WMn2Sn (Fm-3m, #225) | PBE | average volume per atom 14.1 A^3/atom [measured: volume 15.75 Å³/atom (diffraction)]
Y2O2Se (P-3m1, #164) | LAK | average volume per atom 17.8 A^3/atom
Sc7Cl10 (C2/m), -1.5% biaxial strain in the (001) plane | SevenNet-l3i5 (machine-learned potential) | average volume per atom 25.8 A^3/atom [measured: unstrained Sc7Cl10 (C2/m): volume 23.71 Å³/atom (diffraction)]
InLi2F3 (Immm, #71), at a pressure of 4.5 GPa | PBEsol | average volume per atom 11.4 A^3/atom
NaLaHf2O6 (P4/mmm, #123), at a pressure of 9 GPa | PET-OMAD-S+D3(BJ) (machine-learned potential) | average volume per atom 12.8 A^3/atom
MgSnN2 (P3m1), -3% biaxial strain in the (0001) plane | MACE-MPA-0+D3(BJ) (machine-learned potential) | average volume per atom 13.6 A^3/atom
Ba2ZrSnO6 (P4/mmm), at 8 GPa | PBE | average volume per atom 14.4 A^3/atom
rhombohedral BaTiO3 (R3m, #160), +1% equibiaxial strain in (0001) | PBEsol | average volume per atom 13.0 A^3/atom [measured: unstrained BaTiO3 (R3m): volume 12.84 Å³/atom (diffraction)]
CdZnSeTe (R3m, #160) | Stillinger-Weber (force field) | average volume per atom 28.1 A^3/atom
In3Ga4AlP8 (Pm, #6) | r2SCAN+rVV10 | average volume per atom 22.0 A^3/atom
Li3FeN2 (Ibam, #72) | MACE-MPA-0 (machine-learned potential) | average volume per atom 9.3 A^3/atom
SiGe (R-3m) | GFN1-xTB (tight binding) | average volume per atom 23.0 A^3/atom